{"formula": "CsCl", "sg": "P63/mmc", "xc": "SevenNet-l3i5 (machine-learned potential)", "volume [Å^3/atom]": 55.4, "experiment": "CsCl (Pm-3m): volume 34.84 Å³/atom (diffraction)"}
{"formula": "ordered In0.5Ga0.5Sb", "sg": "P3m1", "xc": "PBE+D3", "volume [Å^3/atom]": 32.4}
{"formula": "Zr4CN3", "sg": "Pm-3m", "case": "at 7.5 GPa", "xc": "r²SCAN", "volume [Å^3/atom]": 12.0}
{"formula": "ZnSnO2", "sg": "Pm", "xc": "MACE-MPA-0 (machine-learned potential)", "volume [Å^3/atom]": 15.0}
{"formula": "InAsAl2P4", "sg": "P3m1", "xc": "PBE+D3(BJ)", "volume [Å^3/atom]": 21.9}
{"formula": "CuC5N3H4S", "sg": "P21", "case": "external pressure of 6 GPa", "xc": "PBE+D3", "volume [Å^3/atom]": 9.6, "experiment": "CuC5N3H4S (P21) at ambient pressure: volume 12.08 Å³/atom (293 K, diffraction)"}
{"formula": "stannic oxide (SnO2)", "sg": "I-42d", "xc": "rVV10", "remark": "doubtful: it relaxed to a cell whose proportions differ from the given one's by over 8%", "volume [Å^3/atom]": 21.1, "experiment": "SnO2 (P42/mnm): volume 11.92 Å³/atom (diffraction)"}
{"formula": "NbMoRuCo", "sg": "Pmmm", "xc": "DFT-LDA", "volume [Å^3/atom]": 13.8}